Crystal & Symmetry & Case & Theory & Result & observed \\
\hline
rhombohedral Al$_4$C$_3$ & R$\bar{3}$m, No. 166 & - & PET-OMat-S (machine-learned potential) & volume per atom 11.7 Å³/atom & volume = 11.42 Å³/atom (diffraction) \\
AuPt & P4/mmm, No. 123 & +0.5% (110) biaxial strain & EAM (force field) & volume per atom 17.1 Å³/atom & - \\
L12 Cu$_3$Au & Pm$\bar{3}$m, No. 221 & -0.8% (001) biaxial strain & PET-OMat-S (machine-learned potential) & volume per atom 13.3 Å³/atom & unstrained Cu3Au (Pm-3m): volume = 13.08 Å³/atom (diffraction) \\
TaLuO$_4$ & Immm, No. 71 & - & r²SCAN & m$_e$* 1.64 mₑ & - \\